[HISS] RhIn2 (No. 189), (10-10) face, 6.4-Å-thick slab: calculated energy band gap = 0.00 eV
[HSE12s] K2Ag2GeS4 (No. 70): calculated energy band gap = 2.93 eV
[vdW-DF2] Sr4HgPb2 (No. 166) (remark: doubtful: it includes the strain energy of another functional's geometry): heat of formation = -0.58 eV atom⁻¹
[PBEsol] Al4GaP3As2 (No. 8), (010) face, 7.8-Å-thick slab: E_surf = 0.89 J/m2
[sX-LDA] Ga4Al2PSb5 (P3m1), Ge substituting for Ga (site 4 of 4), 1 in 12: calculated highest occupied to lowest unoccupied eigenvalue gap = 0.000 eV
[PBEsol] Ru3Pt2Ag (No. 8), (010) face, 6.8-Å-thick slab: near-Fermi-level density of states (DOS, window half-width ≈ 0.2 eV) = 1.439 states/eV per atom
[WC] AgIn2AsSe2 (I-4m2), (100) surface, 8.5 Å film: WF = 4.69 eV
[rVV10] TaCl3Br (Immm), neutral Cl vacancy (1-fold site), 30-atom cell, from the pure elements: E_form = 3.04 eV
[HSE03] CaSn2Te3 (No. 71), (001) face, 13.4-Å-thick slab: calculated smallest valence-to-conduction band gap at the same k-point = 0.609 eV
[r²SCAN] RuP3 (No. 2), substitutional Sn impurity at the P site (Sn_P) (site 4 of 6), 1 of 36 replaced: calculated widest DOS gap near the Fermi level EF = 0.964 eV, calculated highest occupied to lowest unoccupied eigenvalue gap = 0.000 eV
[PBEsol] Ti2NbCN2 (I4mm), neutral N vacancy (next to 4 Nb and 2 Ti), 54-atom cell: near-Fermi-level density of states (DOS, window half-width ≈ 0.4 eV) = 0.365 states/eV per atom
[PBEsol] W4Re3MoSn4 (Amm2): isotropic aggregate VP = 4.510 km s⁻¹, polycrystalline transverse sound velocity = 2.486 km s⁻¹, Debye temperature from elastic wave velocities = 314.2 K
[r²SCAN] RbTbS2 (R-3m): cell volume per atom = 27.7 A^3/atom; vs measured: volume = 27.48 Å³/atom (293 K, diffraction)
[PBEsol] SrIrCuZn (No. 160), (11-20) face, 6.4-Å-thick slab: near-Fermi-level density of states (DOS, window half-width ≈ 0.2 eV) = 0.534 states/eV per atom
[HISS] Na2ThF6 (No. 150), (10-10) face, 15.6-Å-thick slab: calculated energy band gap = 9.56 eV
[PET-OMAD-S+D3(BJ) (machine-learned potential)] AlSiS3 (P-31m): cell volume per atom = 18.2 A^3/atom